Computed values

tetragonal MgCuZn2Se4 (space group I-42m, no. 121), under uniaxial strain of -1% in the [100] direction by PBEsol+DMFT -> highest long-lived on-site d-electron moment in the paramagnetic (PM) phase 0.047 Bohr magnetons, largest instantaneous d-shell moment m_inst 0.413 Bohr magnetons, quasiparticle mass enhancement 1.018
monoclinic NbPt2Se4Te2 (space group Cm, no. 8), under uniaxial strain of -1% in the [010] direction by r²SCAN+rVV10 -> DOS within ~0.2 eV of EF 0.457 states/eV per atom, energy relative to the unstrained structure 0.711 meV atom⁻¹, uniaxial stress (+ tensile, − compressive) -0.970 GPa
rhombohedral B5PAs4 (space group R3m, no. 160) by PBEsol -> cell volume per atom 13.2 Å³ per atom
cubic LiRhNiGa (space group F-43m, no. 216) by r2SCAN -> elastic stiffness c44 89.93 GPa, Poisson's ratio νH in the Hill approximation 0.301, longitudinal sound velocity vl (polycrystalline) 5.540 km/s, transverse elastic wave velocity in the polycrystal 2.956 km/s, Debye temperature ΘD from the average sound velocity 428.4 K
SrCa3Ni4 (space group P3m1) by PET-OMat-S (machine-learned potential) -> bulk modulus K 31 GPa
AgBi (space group P63/mmc) by vdW-DF-C09 -> average band velocity magnitude at EF 8.730 10⁵ m/s
hexagonal Zn4AlGaO7 (space group P63/mmc, no. 194) by SevenNet-0 (machine-learned potential) -> E_f -1.79 eV atom⁻¹
tetragonal Hf2RhAu3 (space group P4mm, no. 99) by r2SCAN -> DOS within ~0.2 eV of EF 0.413 states/eV per atom
tetragonal LiNiGa6 (space group P4/mmm, no. 123) by MACE-MPA-0 (machine-learned potential) -> elastic stiffness c44 16.89 GPa, Poisson's ratio νH in the Hill approximation 0.348, longitudinal sound velocity vl (polycrystalline) 3.805 km/s, transverse elastic wave velocity in the polycrystal 1.836 km/s, Debye temperature ΘD from the average sound velocity 234.2 K
Mn4HgO5 (space group I4/m), spins ferromagnetic by r2SCAN -> lattice parameter a 7.403 Å, unit-cell parameter c 4.329 Å, calculated density 7.004 g/cm^3, mean nearest-neighbour distance 2.086 Å
cubic BeFe2Si (space group Fm-3m, no. 225) by r2SCAN -> E_f -0.13 eV atom⁻¹
monoclinic LiLu2NbO6 (space group P21/c, no. 14), -0.8% (010) biaxial strain by r²SCAN+SOC -> energy relative to the unstrained structure 0.777 meV atom⁻¹, direction-averaged in-plane stress σip (positive for tension) -1.365 GPa
rhombohedral Hf4AuCu2Ga (space group R-3m, no. 166) by r2SCAN -> elastic stiffness c33 211.2 GPa, elastic stiffness c44 27.82 GPa, Poisson's ratio νH in the Hill approximation 0.396, longitudinal sound velocity vl (polycrystalline) 3.769 km/s, transverse elastic wave velocity in the polycrystal 1.563 km/s, Debye temperature ΘD from the average sound velocity 201.8 K
trigonal MgZn5Se2Te4 (space group P3m1, no. 156), lattice parameters set to MgCd5Se2Te4 values by PBEsol -> Voigt–Reuss–Hill shear modulus 17.11 GPa, E_Hill 40.39 GPa, elastic stiffness c11 42.63 GPa, elastic stiffness c12 11.62 GPa, elastic stiffness c13 6.45 GPa
tetragonal Ca7Sb3O2 (space group I4/mmm, no. 139), lattice parameters set to Ca7Bi3O2 values by PBEsol -> elastic stiffness c33 46.16 GPa, elastic stiffness c44 30.20 GPa, Poisson's ratio νH in the Hill approximation 0.244, longitudinal sound velocity vl (polycrystalline) 4.544 km/s, transverse elastic wave velocity in the polycrystal 2.644 km/s, Debye temperature ΘD from the average sound velocity 300.5 K
rhombohedral KScBi2O6 (space group R3, no. 146) by revPBE0 -> calculated minimum direct energy gap 2.132 eV
orthorhombic Hf4IrZn3 (space group Pmmm, no. 47) by r2SCAN -> E_f -0.43 eV atom⁻¹
rhombohedral Nb4GaC2 (space group R-3m, no. 166), under uniaxial strain of +1% in the [11-20] direction by r2SCAN -> cell volume per atom 14.4 Å³ per atom
anti-La2O3-type Mg3N2, +1.5% (11-20) biaxial strain by HSE06 -> calculated minimum direct energy gap 2.700 eV, orientationally averaged effective hole mass (harmonic average) 0.457 mₑ, energy relative to the unstrained structure 3.337 meV atom⁻¹, direction-averaged in-plane stress σip (positive for tension) 3.079 GPa; vs lab value: unstrained Mg3N2 (Ia-3): band gap = 2.8 eV
triclinic C4H8N10O8 (space group P-1, no. 2) by r²SCAN+D3(BJ) (remark: doubtful) -> me* 4.40 mₑ
tetragonal RhCo3Al4 (space group P4/mmm, no. 123), +2.25% [001] uniaxial strain, lateral dimensions fixed by SOGGA -> DOS within ~0.2 eV of EF 0.533 states/eV per atom, energy relative to the unstrained structure 5.628 meV atom⁻¹, uniaxial stress (+ tensile, − compressive) 6.673 GPa
orthorhombic Nb3Mo2Ru (space group Cmmm, no. 65) by PET-OMAD-S (machine-learned potential) -> bulk modulus K 216 GPa
orthorhombic Cu4CdHgSn2Te8 (space group Amm2, no. 38) by HSE06 (remark: doubtful: it includes the strain energy of another functional's geometry) -> E_f -0.31 eV atom⁻¹
cubic Cs2SiF6 (space group Fm-3m, no. 225), lattice parameters set to Cs2GeF6 values by r2SCAN (remark: without LO-TO splitting) -> top zone-centre optical mode 717 cm-1; vs lab value: unstrained Cs2SiF6 (Fm-3m): highest zone-centre phonon = 723 cm⁻¹ (powder, infrared absorption in Nujol mull)